The (110) surface of Ti2AgCu (P4mm) (4.5 Å film) was studied in PBEsol, where its work function equals 4.25 eV. Within r2SCAN, BaSrTi2O6 (I4mm) (remark: doubtful) is found to have a hole mass (harmonic mean over directions) of 1.230 m_e. Within PET-OMAD-S (machine-learned potential), Au$_2$CuSn$_3$ (P-3m1, #164) is found to have a formation energy of -0.17 eV/atom. EuPd$_2$Si$_2$ (I4/mmm, #139) was studied in PBEsol, where its lattice constant a equals 4.163 Å, its lattice constant c equals 9.950 Å, its density equals 8.108 g/cm³, its mean distance to the nearest neighbour equals 2.569 Å and its shortest distance between two atoms equals 2.383 Å. Measurements on it find a = 4.16 Å (50 K). A neutral vacancy on the Zn sublattice (V$_{Zn}$) in zinc blende ZnS (32-atom cell, Zn-rich) was studied in LDA, where its formation energy equals 4.10 eV. SnGe$_3$Se$_4$ (Pm-3m, #221) was studied in MACE-MPA-0 (machine-learned potential), where its formation energy equals -0.25 eV/atom. Within r2SCAN, a substitutional Si impurity at the B site (Si$_{B}$) (site 1 of 5) in Al$_3$B$_5$As$_8$ (Cm, #8) (20% Si) is found to have a density of states within about 0.4 eV of the Fermi level of 0.142 states/eV per atom. Within r2SCAN, a neutral Se-on-As antisite defect (Se$_{As}$) (6-fold site) in a sheet of As$_2$Se$_3$ (30-atom cell) is found to have a work function of 4.38 eV. The (110) surface of cubic KBH4 (F-43m) (4.7 Å film) was studied in RPBE+D3, where its surface energy equals 0.25 J/m2. Within MACE-MPA-0 (machine-learned potential), the (100) surface of Cu2NiSn (Ama2) (8.6 Å film) is found to have a surface energy of 0.98 J/m2. Within r2SCAN+D3(BJ), a (1 1 1) slab of fluorite-type LuH$_2$ (8.7 Å film) is found to have a theoretical band gap of 0.00 eV. As measured, bulk LuH2 (Fm-3m) has a band gap of 0 eV (a metal, no gap). A neutral Ta-on-Sn antisite defect (Ta$_{Sn}$) (site 1 of 2) in TaSn$_3$Se$_8$ (P2/m, #10) (24-atom cell) was studied in PBE+D3(BJ), where its density of states within about 0.4 eV of the Fermi level equals 0.316 states/eV per atom.